Simulation summary

WC predicts that LaAgOS [Cmme] has a volume of 19.1 Å³ per atom. Experimentally, LaAgOS (P4/nmm) has a volume of 18.74 Å³/atom (diffraction). r2SCAN predicts that TiFe2Co2Au [Imm2, orthorhombic] ((001) plane strained biaxially by -1%) (remark: doubtful) has a volume of 12.9 Å³ per atom. HSE06 gives Cd3HgSe3Te [Cm, monoclinic] a volume of 30.6 Å³ per atom. r2SCAN predicts that Zr2AgAuZn2 [P-6m2] (at 7.5 GPa) has a volume of 16.8 Å³ per atom. HSE03 predicts that Mn2RhGe [P4/mmm, tetragonal] has a volume of 14.8 Å³ per atom. HSE06 gives Hf5ZrAs8 [I-4, tetragonal] a volume of 19.0 Å³ per atom. r2SCAN gives SiGe [P-6m2, hexagonal] a volume of 21.3 Å³ per atom. rigid-ion Morse (force field) predicts that MgZnO2 [Cmmm, orthorhombic] ((001) plane strained biaxially by +0.5%) has a volume of 12.4 Å³ per atom. r2SCAN+D3(BJ) gives Sc2O3 [R-3, rhombohedral] a volume of 12.2 Å³ per atom. As measured, Sc2O3 (Ia-3) has a volume of 11.96 Å³/atom (diffraction). HSE06 gives GaIn3N3As [P3m1, trigonal] a volume of 17.0 Å³ per atom. PET-MAD-S 1.6 (machine-learned potential) predicts that GaAlNP [Pmc2_1, orthorhombic] (pressure: 6 GPa) has a volume of 14.4 Å³ per atom. AM05 gives HfPdNiAl [P6_3mc, hexagonal] a volume of 15.3 Å³ per atom.